DFT results

zinc-blende AlAs [F-43m], (110) surface, 10.1 Å film by PBE+D3(BJ) -> calculated bandgap 0.74 eV; vs lab value: bulk AlAs (cubic, F-43m): band gap = 2.16 eV (indirect)
monoclinic ZrO2 [P21/c], (010) surface, 5.2 Å film by rigid-ion Morse (force field) -> surface energy σ 3.77 J/m^2; vs lab value: ZrO2 (monoclinic, P21/c): mean surface energy = 3.4 J/m² (surface enthalpy, anhydrous surface, averaged over facets, calorimetry on nanoparticles)
InSb (indium(III) antimonide), film, in (110) orientation,, about 11 Å thick, with bismuth in place of the outermost antimony by DFT (LDA) -> average nearest-neighbour interatomic distance 2.797 angstrom, distance between the outermost atomic planes 9.891 angstrom, shortest interatomic distance between a substituted site and the remainder of the film 2.838 angstrom
AuIn₄ [Ccce, no. 68] by DFT-PBEsol -> near-Fermi-level density of states (DOS, window half-width ≈ 0.2 eV) 0.373 states/eV per atom
Li₆AsPO₈ [Pm, no. 6] by DFT (r2SCAN) (remark: doubtful) -> hole conductivity effective mass (directional harmonic mean) 3.527 m_e
GaSe (gallium(II) selenide) [P6₃/mmc, no. 194], (101̄0) surface plane, film thickness 13.1 Å by DFT-PBE -> work function 4.81 eV; vs lab value: GaSe (P-6m2): work function = 5.2 eV (ultraviolet photoemission in ultrahigh vacuum)
ordered Sn₀.₅Si₀.₂₅Ge₀.₂₅SeS, 2D sheet by DFT-PBE -> ionization potential 6.11 eV
ordered Ga₀.₄Al₀.₆P [Cm, no. 8], (010) surface plane, film thickness 5.8 Å by DFT (LDA) (remark: doubtful: it includes the strain energy of another functional's geometry) -> surface energy σ 1.10 J/m^2
NbTiN2 [P3m1], (11-20) surface, 4.8 Å film by DFT (r2SCAN) (remark: doubtful) -> near-Fermi-level density of states (DOS, window half-width ≈ 0.2 eV) 0.201 states/eV per atom
WGeSi [Cmcm], (010) surface, 12.1 Å film by DFT (r2SCAN) (remark: doubtful: it includes the strain energy of another functional's geometry) -> surface energy σ 2.00 J/m^2
HfSiC₂ [P3m1, no. 156] by DFT-PBE -> elastic stiffness constant C13 101.8 GPa, elastic stiffness constant C33 364.0 GPa, elastic stiffness constant C44 14.63 GPa, ν_VRH 0.367
PbTiO₃ (lead titanium oxide) [Amm2, no. 38] by DFT-PBEsol -> atomic volume 12.3 Å3/atom; vs lab value: PbTiO3 (P4mm): volume = 12.66 Å³/atom (90 K, diffraction)
cadmoselite (cadmium(II) selenide), (112̄0) surface plane, film thickness 6.4 Å by revTPSS -> ionization potential 5.88 eV; vs lab value: CdSe (P63mc): ionisation energy = 6.6 eV (photoemission threshold)
Ti₄VCrC₄ [P1̄, no. 2], B_C defect (next to 2 Cr, 3 Ti and 1 V), substituted fraction x = 1/12 by DFT (LDA) -> energy of substitution 0.70 eV
GeSi4C [P3m1], neutral F interstitial, 24-atom cell, from the pure elements by DFT (LDA) (remark: doubtful: it includes the strain energy of another functional's geometry) -> E_form -3.05 eV
ScTe (scandium monotelluride) [P6₃/mmc, no. 194] by DFT-PBEsol -> near-Fermi-level density of states (DOS, window half-width ≈ 0.4 eV) 0.581 states/eV per atom